We ran TM on Mg6MnAs2 (P-62m) (-1.5% uniaxial strain along [0001]) and found that its mean density of states in a window of roughly ±0.2 eV centred on E_F is 0.520 states/eV per atom, its DOS spin polarization near E_F is -58.95 %, its largest atomic spin magnetic moment is 3.608 Bohr magnetons, its strain energy is 0.680 meV/atom and its σ (uniaxial, tension positive) is -0.701 GPa.
We ran r2SCAN meta-GGA on Na2InBO4 (I-4) and found that its formation energy from the elements is -2.05 eV/atom.
We ran M05-2X on PbNiC2O6 (R-3m) (2.5 GPa) (remark: doubtful: the k-points may have missed a band edge, or a crossing of bands) and found that its calculated band gap is 7.63 eV.
We ran DFT (PBEsol) on ordered Hf0.5Zr0.25Ti0.25N (C2/m) (uniaxial [100] strain of -2%) and found that its mean density of states in a window of roughly ±0.2 eV centred on E_F is 0.357 states/eV per atom, its strain energy is 5.244 meV/atom and its σ (uniaxial, tension positive) is -7.185 GPa.
We ran r2SCAN meta-GGA on akimotoite (MgSiO3) (R-3) (-1.5% uniaxial strain along [1-100]) (remark: doubtful) and found that its hole effective mass (harmonic mean over directions) is 2.298 m0.
We ran r2SCAN meta-GGA on neptunium trichloride (NpCl3) (P63/m) and found that its arithmetic mean of the Voigt and Reuss shear moduli is 21.20 GPa, its polycrystalline Young's modulus (Hill) is 53.94 GPa, its elastic stiffness constant C11 is 56.52 GPa, its elastic stiffness constant C12 is 21.31 GPa, its elastic stiffness constant C13 is 33.51 GPa and its elastic stiffness constant C33 is 75.55 GPa.
When CH4N2O (P-421m) (3 GPa) is calculated with PBEsol+D3(BJ), the hole effective mass (harmonic mean over directions) is 4.783 m0.
We ran HSE06 hybrid DFT on In2B2N3As (Imm2) and found that its calculated band gap is 0.74 eV.
When cobalt nickel indium antimonide (CoNiInSb) (Pmn21) is calculated with TM (remark: doubtful: it includes the strain energy of another functional's geometry), the formation energy from the elements is -0.13 eV/atom.
We ran DFT (PBEsol) on iron rhodium sulfide (FeRh2S4) (P-1) (uniaxial [001] strain of +1%) and found that its mean density of states in a window of roughly ±0.4 eV centred on E_F is 0.535 states/eV per atom, its largest atomic spin magnetic moment is 1.071 Bohr magnetons, its strain energy is 0.420 meV/atom and its σ (uniaxial, tension positive) is 1.177 GPa.
We ran DFT (PBEsol) on silver indium antimonide (AgIn6Sb) (P4/mmm) and found that its cell volume per atom is 24.5 Å^3/atom.
When vanadium nitride (V3N) (P-6m2) is calculated with RPA@PBEsol (remark: doubtful: it includes the strain energy of another functional's geometry), the formation energy from the elements is -0.43 eV/atom.
When Sn6H16O4P2 (P-1) is calculated with rVV10 (remark: doubtful: it relaxed to a cell whose proportions differ from the given one's by over 8%), the cell volume per atom is 15.0 Å^3/atom.
When WSn4C5 (P3m1) is calculated with r2SCAN+rVV10, the cell volume per atom is 15.4 Å^3/atom.
We ran SevenNet-0 (machine-learned potential) on ZrHf2Al4 intermetallic (I4/mmm) and found that its bulk modulus K is 102 GPa.
When RuCoAg2Al6 intermetallic (P3m1) is calculated with DFT (PBEsol), the mean density of states in a window of roughly ±0.2 eV centred on E_F is 0.339 states/eV per atom, the arithmetic mean of the Voigt and Reuss shear moduli is 68.12 GPa, the polycrystalline Young's modulus (Hill) is 173.5 GPa, the elastic stiffness constant C11 is 215.4 GPa, the elastic stiffness constant C12 is 88.42 GPa and the elastic stiffness constant C13 is 73.05 GPa.
We ran r2SCAN+rVV10 on Mo2O2ICl7 (P1) and found that its calculated minimum direct band gap is 0.767 eV.
When beta-lead dioxide (P42/mnm) (+1.5% shear, axes [001] and [110]) is calculated with SevenNet-0 (machine-learned potential), the strain energy is 0.404 meV/atom and the shear component of the stress tensor is 0.586 GPa.
We ran HSE06 hybrid DFT on Hf2NbVO8F2 (Cm) (at 2 GPa) and found that its calculated band gap is 4.60 eV.
When C5N4 (R3c) (+2% (11-20) biaxial strain) is calculated with HSE06+D3, the calculated band gap is 7.71 eV.
When Fe2PdNi5 intermetallic (Pmmm) is calculated with SevenNet-0 (machine-learned potential), the formation energy from the elements is 0.00 eV/atom.
When strontium lead tungsten oxide (SrPbW2O8) (I-4) is calculated with HSE06 hybrid DFT, the cell volume per atom is 15.1 Å^3/atom.
When Cd2HgZnS4 (Cm) is calculated with r2SCAN meta-GGA, the cell volume per atom is 24.0 Å^3/atom.
When Pd2Ga3 (P63/mmc) (on the lattice of Pd2Sn3) is calculated with optB88-vdW (remark: doubtful), the mean density of states in a window of roughly ±0.2 eV centred on E_F is 0.483 states/eV per atom.
We ran r2SCAN meta-GGA on monoclinic yttrium oxide (C2/m) (5 GPa) and found that its absorption edge at α = 10 μm⁻¹ is 5.574 eV, its optical reflectance for 589 nm light is 11.85 %, its refractive index at 589 nm is 2.050, its extinction coefficient at 589 nm is 0.000, its refractive index at 193 nm is 2.657 and its extinction coefficient at 193 nm is 0.533. Measurements on Y2O3 (B, C2/m) at ambient pressure find a refractive index of 1.97 (at 589 nm).
We ran r2SCAN meta-GGA on Ca2In intermetallic (Cmcm) (remark: doubtful: the cell's symmetry or starting geometry may have kept it from a lower structure) and found that its cell volume per atom is 33.0 Å^3/atom. When Ca2In (Pnma) is measured, the volume is 32.53 Å³/atom (diffraction).
We ran SevenNet-0 (machine-learned potential) on FePSe (P21/c) (+1.5% [001] uniaxial strain, lateral dimensions fixed) and found that its strain energy is 1.727 meV/atom and its σ (uniaxial, tension positive) is 2.531 GPa.
When WAl2 (P6422) (at 2 GPa) is calculated with SG4, the cell volume per atom is 15.0 Å^3/atom.
When strontium gallium oxide (Sr3Ga2O6) (R-3c) is calculated with HSEsol, the calculated minimum direct band gap is 3.962 eV.
We ran r2SCAN meta-GGA on Ca2Rh intermetallic (Fm-3m) and found that its lattice constant a is 6.878 angstrom, its crystal density is 3.736 g/cm3, its mean distance to the closest neighbouring atom is 2.978 angstrom and its minimum nearest-neighbour distance for Rh is 2.978 angstrom.
When calcium ruthenium lead oxide (CaRuPb2O6) (R-3) (R-3-ordered, unlike-pair fraction 50%) is calculated with HSE06 hybrid DFT, the largest atomic spin magnetic moment is 1.722 Bohr magnetons.
When Co5Al intermetallic (P-62m) (-1% (0001) biaxial strain) is calculated with DFT (PBEsol), the lattice constant a is 4.251 angstrom, the c is 4.046 angstrom, the crystal density is 8.436 g/cm3, the mean distance to the closest neighbouring atom is 2.444 angstrom, the minimum first-shell distance around Al is 2.454 angstrom and the distance from Al to its farthest first-shell neighbor is 2.484 angstrom.